{"formula": "TiNbSi4", "sg": "Amm2", "case": "(010) slab, film thickness 3.5 Å", "xc": "DFT (PBEsol)", "electronic density of states near the Fermi level (within about 0.2 eV) [states/eV per atom]": 0.964}
{"formula": "Ti3VO8", "sg": "Cm", "xc": "r2SCAN meta-GGA", "remark": "doubtful: it includes the strain energy of another functional's geometry", "formation enthalpy [eV/atom]": -3.1}
{"formula": "rock-salt LaTe", "sg": "Fm-3m", "xc": "DFT (PBE)", "lattice parameter along the a axis [Å]": 6.484, "D_calc [g cm⁻³]": 6.494, "average nearest-neighbour interatomic distance [Å]": 3.242, "shortest interatomic distance d_min [Å]": 3.242, "lab value": "a = 6.429 Å (NaCl type), density 6.68 g/cm³ (cubic, theoretical density)"}
{"formula": "TiRhCoAl", "sg": "P4mm", "case": "(110) slab, film thickness 4.2 Å", "xc": "PET-OMAD-S (machine-learned potential)", "surface energy σ [J/m²]": 1.8}
{"formula": "LiAg3Cl4", "sg": "Pm-3m", "xc": "DFT (PBE)", "remark": "doubtful: it includes the strain energy of another functional's geometry", "LiCl–AgCl mixing energy (Fm-3m endmembers as reference) [meV/atom]": 17.32}
{"formula": "Ga2Cu", "sg": "Fm-3m", "case": "(110) slab, film thickness 10.2 Å", "xc": "DFT (PBEsol)", "surface energy σ [J/m²]": 1.1}
{"formula": "Nb2VCN2", "sg": "I4/mmm", "case": "neutral vanadium-site vacancy (v_V), 30-atom simulation cell", "xc": "DFT (PBE)", "average nearest-neighbor outward relaxation at the defect site [Å]": 0.053, "maximum host-atom displacement [Å]": 0.122}
{"formula": "Ni3Sn4", "sg": "C2/m", "case": "(110) slab, film thickness 11.6 Å", "xc": "SevenNet-l3i5 (machine-learned potential)", "surface energy σ [J/m²]": 0.8}
{"formula": "GeSi5", "sg": "P-1", "case": "substitutional C impurity at the Ge site (C_Ge), 1 out of 4", "xc": "HSE06@PBE", "calculated largest gap near E_F [eV]": 0.708, "calculated HOMO-LUMO gap [eV]": 0.708}
{"formula": "zinc-blende ZnSe", "sg": "F-43m", "case": "(110) slab, film thickness 8.1 Å", "xc": "LDA+U", "remark": "doubtful: it includes the strain energy of another functional's geometry", "surface energy σ [J/m²]": 0.5, "lab value": "surface energy 0.6 J/m² ((110) face, fracture energy, fracture experiments)"}
{"formula": "PdPtS2", "sg": "P2/m", "case": "(100) slab, film thickness 9.2 Å", "xc": "HSEsol", "EA [eV]": 5.1}
{"formula": "titanium (Ti)", "case": "(111) thin film, thickness of about 14 Å, with substitution of the outermost Ti by Mo", "xc": "DFT (PBE)", "average nearest-neighbour interatomic distance [Å]": 2.846, "z_max − z_min of the atomic positions [Å]": 11.67, "distance from a substituted site to the nearest host atom in the film [Å]": 2.843}
{"formula": "manganese monoarsenide (MnAs)", "sg": "Pnma", "case": "(100) slab, film thickness 8.1 Å", "xc": "DFT (PBE)", "work function φ [eV]": 4.8}
{"formula": "AuCuIn8", "sg": "C222", "case": "(010) surface, 6.0 Å film", "xc": "DFT-LDA", "calculated bandgap [eV]": 0.0}
{"formula": "elemental tin (Sn)", "sg": "P6_3/mmc", "case": "(0001) slab, slab thickness 15.3 Å, H-passivated", "xc": "PBE+D3(BJ)", "work function φ [eV]": 4.4}
{"formula": "rock-salt nickel monohydride", "case": "neutral H-site vacancy (V_H), 32-atom simulation cell", "xc": "DFT (PBE)", "electronic density of states near the Fermi level (within about 0.4 eV) [states/eV per atom]": 0.543}
{"formula": "Zr3Se2S4", "sg": "P-1", "case": "freestanding sheet, 2 ML", "xc": "DFT-LDA", "EA [eV]": 5.5}
{"formula": "AlGaSb2", "sg": "P-4m2", "xc": "MS2", "remark": "doubtful: it includes the strain energy of another functional's geometry", "GaSb–AlSb mixing energy (F-43m endmembers as reference) [meV/atom]": 2.383}
{"formula": "tetragonal germanium(IV) oxide", "case": "(001) slab, film thickness 4.4 Å", "xc": "DFT (PBEsol)", "remark": "doubtful: it includes the strain energy of another functional's geometry", "surface energy σ [J/m²]": 2.4}
{"formula": "MgCr2O4", "sg": "I41/amd", "xc": "revTPSS", "highest spin magnetic moment among all atomic sites [μB]": 2.760, "lab value": "ordered moment 2.08 μB (for Cr, neutron diffraction)"}
{"formula": "WMoSe4", "sg": "Pmma", "case": "sheet, 2 layers", "xc": "DFT-LDA", "remark": "doubtful", "conduction-band effective mass [m_0]": 0.70}
{"formula": "Mo2SSe2Te", "sg": "P3m1", "case": "neutral Se-site vacancy (V_Se) (site 1 of 2), 24-atom simulation cell", "xc": "HSEsol", "calculated largest gap near E_F [eV]": 0.365, "calculated HOMO-LUMO gap [eV]": 0.365, "net spin magnetisation per cell [μB]": 0.010, "highest spin magnetic moment among all atomic sites [μB]": 0.008}
{"formula": "elemental selenium (Se)", "sg": "P3_121", "xc": "PBE+D4", "calculated largest gap near E_F [eV]": 0.428, "calculated HOMO-LUMO gap [eV]": 0.428, "lab value": "band gap 1.84 eV (gray, helical chains)"}
{"formula": "TaWGeSi3", "sg": "Amm2", "case": "(010) slab, film thickness 4.6 Å", "xc": "DFT (PBE)", "electronic density of states near the Fermi level (within about 0.2 eV) [states/eV per atom]": 0.784}